Compound	Space group	Case	Method	Remark	Result	experiment
Cu3InO6 (copper indium oxide)	Cmmm	-	r²SCAN	-	energy of formation -0.89 eV per atom	-
MnP-type RhGe	-	-	DFT-LDA	-	energy of formation -0.59 eV per atom	formation enthalpy = -113.8 kJ/mol (direct synthesis calorimetry)
Pb4SCl6	Cm	-	r2SCAN+rVV10	-	volume 26.6 Å³ per atom	-
PrZn8Ti7F48 (praseodymium zinc titanium fluoride)	R-3	-	r²SCAN	4f moments left out; the magnetic order is undecided	largest atomic moment 0.06 μB; magnetisation 0.01 T; size of the spin polarisation at Fermi level 99 %	-
Ag2BeSnTe4 (silver beryllium tin telluride)	I-4	-	r2SCAN+rVV10	-	density 5.93 g/cm³; energy above competing phases 21 meV/atom; cohesive energy 3.15 eV/atom	-
Pr-Pt-Zn compound PrPt2Zn4	P4_2/mnm	-	r²SCAN	-	energy of formation -0.71 eV per atom	-
Mn-Co-Ga compound MnCo2Ga4	R-3m	-	r2SCAN, harmonic	-	lowest optical phonon at Γ (negative if imaginary) by r2SCAN 110 cm⁻¹; highest phonon at Γ without the LO shift by r2SCAN 274 cm⁻¹; lowest phonon among the waves that double the cell (negative if imaginary) by r2SCAN 64 cm⁻¹; most imaginary phonon (negative, or 0 if there is none) by r2SCAN 0 cm⁻¹; top of the phonon spectrum by r2SCAN 293 cm⁻¹; mean phonon frequency by r2SCAN 181 cm⁻¹	-
SrBi2Nb2O9 (strontium bismuth niobium oxide)	Cmc2_1	-	r²SCAN	-	net moment 0.00 μB per atom	-
Sr2Bi2Te5 (strontium bismuth telluride)	P-3m1	-	r²SCAN	-	energy of formation -1.02 eV per atom	-
TiSnO3 (titanium tin oxide)	I4/m	-	r²SCAN	-	density 4.95 g/cm³; energy above competing phases 51 meV/atom; cohesive energy 5.80 eV/atom	-
Co-Ir compound Co5Ir3	C2/c	-	r²SCAN	-	net moment 1.35 μB per atom	-
Sc5SbAs2	Pnma	spin-restricted	r2SCAN+rVV10	-	calculated band gap 0.00 eV	-